Calculated properties

At the scalar-relativistic r2SCAN level, the isolated neutral Ti–In diatomic system (most stable electronic state found) shows an E(HOMO) at a distance of 1.2 Å of -4.09 eV, an E(HOMO) at a distance of 1.3 Å of -4.05 eV, an E(HOMO) at a distance of 1.4 Å of -4.01 eV, an E(HOMO) at a distance of 1.5 Å of -3.62 eV, an E(HOMO) at a distance of 1.6 Å of -3.77 eV and an E(HOMO) at a distance of 1.8 Å of -3.71 eV. According to B2GP-PLYP-D3(BJ)//ωB97X-D3(BJ), gas-phase CuHF fragmenting into CuH and atomic fluorine (remark: not checked against measurements) has a dissociation energy at 0 K of 2.83 eV. At the transition-state theory on CCSD(T)//PBE0-D3(BJ) level, the gas-phase reaction In(tBu)3 → InH(tBu)2 + Me2C=CH2 (remark: not checked against measurements) shows a log10 of the high-pressure-limit rate constant in s⁻¹ at 200 °C of -4.1, a log10 of the high-pressure-limit rate constant in s⁻¹ at 300 °C of -1.1 and a log10 of the high-pressure-limit rate constant in s⁻¹ at 400 °C of 1.0. Experimentally, SrAu5 (P6/mmm) has a = 5.627, c = 4.616 Å (diffraction). According to r2SCAN, the Sr-Au compound SrAu5 (P6/mmm) has a lattice parameter a of 5.6658 Å and a cell length c of 4.6032 Å.